Calculated properties

ScTe (space group P4/nmm) | LDA | volume: 23.4 Å³/atom [observed: ScTe (P63/mmc): volume 24.71 Å³/atom (293 K, diffraction)]
CoCu$_{4}$Sn (space group F$\bar{4}$3m) | PET-OMat-S (machine-learned potential) (remark: not the ground state) | longitudinal acoustic velocity (polycrystalline average): 4.269 km/s | transverse sound velocity v$_{t}$ of the polycrystalline aggregate: 1.937 km/s | Debye temperature Θ$_{D}$ from the average sound velocity: 272.7 K
Hf2VS3Se3 (space group P3m1), on the lattice of Hf2SnS3Se3 | r2SCAN+rVV10 | magnetic moment: 0.11 μ_B/atom
TiHfSSe$_{3}$ (space group P3m1), P = 1 GPa | r2SCAN+rVV10 | density of states N(E) averaged over approximately E$_{F}$ ± 0.2 eV: 0.104 states/eV per atom
Ag$_{2}$ZnIn$_{2}$Se$_{4}$S (space group Cm) | PET-OMat-S (machine-learned potential) | incompressibility: 47 GPa
K$_{2}$NaInI$_{4}$ (space group P2/m), +1.5% strain along the [010] axis, no transverse cell relaxation | PBEsol | theoretical energy gap: 2.63 eV
AgAlSnTe$_{4}$ (space group I$\bar{4}$) | PBEsol | electron effective mass m*: 0.32 m₀
BaZnOSe (space group P3m1) | HSE06 | theoretical smallest direct gap: 2.967 eV | hole effective mass (harmonic mean over directions): 0.392 m₀
AgCd$_{2}$AlTe$_{4}$ (space group I$\bar{4}$2m), biaxially strained by +3% in the (001) plane, cell otherwise fixed | r²SCAN (remark: without LO-TO splitting) | top zone-centre optical mode: 279 cm^-1
Cu$_{2}$HgGeTeS$_{2}$Se (space group Cm) | r²SCAN | volume: 22.8 Å³/atom
HfZr$_{2}$SiC$_{4}$ (space group P3m1), (11$\bar{2}$0)-plane biaxial strain: -1.5% | r²SCAN | lattice parameter along the a axis: 3.436 Å | cell length c: 11.26 Å | mass density: 6.208 g/cm^3 | average nearest-neighbor distance: 2.055 Å | shortest Si–neighbor distance in the first coordination shell: 1.875 Å | maximum first-shell bond length around silicon: 2.093 Å
PbSnSSe (space group R3m), P = 1.5 GPa | PBEsol | lowest zone-centre optic mode frequency (negative when imaginary): 45.15 cm^-1
In$_{3}$AlSb$_{2}$As$_{2}$ (space group Pmm2) | HSE06 | volume: 30.1 Å³/atom
half-Heusler HfPtGe (space group F-43m), +2.4% biaxial strain in the (111) plane | PBEsol | volume: 19.6 Å³/atom
L10 titanium monoaluminide, -3% [001] uniaxial strain | r²SCAN (remark: without LO-TO splitting) | top zone-centre optical mode: 330 cm^-1
AuPd$_{2}$Sn (space group P4/mmm) | N12 (remark: doubtful: it relaxed to a cell whose proportions differ from the given one's by over 8%) | lowest zone-centre optic mode frequency (negative when imaginary): 48.80 cm^-1
Ti3Ir2Ga3 (space group P-62m) | HSE06 | density of states N(E) averaged over approximately E$_{F}$ ± 0.4 eV: 0.243 states/eV per atom
MgYAlPb$_{2}$ (space group P3m1) | r²SCAN (remark: without LO-TO splitting) | top zone-centre optical mode: 239 cm^-1
CsRb$_{3}$K$_{2}$As$_{2}$ (space group P3m1), +2% [0001] uniaxial strain | PBEsol | theoretical energy gap: 0.00 eV
V$_{2}$Ti$_{2}$CN (space group Pm) | PET-OMat-S (machine-learned potential) | formation energy per atom: -0.89 eV per atom
MgPdGa (space group P$\bar{6}$m2) | BEEF-vdW | formation energy per atom: -0.53 eV per atom
cesium hexafluoroaurate(V) (space group R$\bar{3}$m), (0001)-plane biaxial strain: +1% | PET-MAD-S 1.6 (machine-learned potential) | lowest zone-centre optic mode frequency (negative when imaginary): -50.31 cm^-1
Lu$_{4}$Pd$_{3}$PtBi$_{4}$ (space group P$\bar{4}$3m) | PET-OMat-S (machine-learned potential) | polycrystalline shear modulus in the Voigt-Reuss-Hill approximation: 39.51 GPa | E$_{VRH}$: 102.2 GPa | C$_{11}$: 126.8 GPa | C$_{12}$: 60.57 GPa | C$_{44}$: 44.47 GPa | ν$_{H}$: 0.294
IrSnTe (space group P2$_{1}$/c), (001)-plane biaxial strain: -3% | PET-OMat-S (machine-learned potential) | lowest zone-centre optic mode frequency (negative when imaginary): 65.06 cm^-1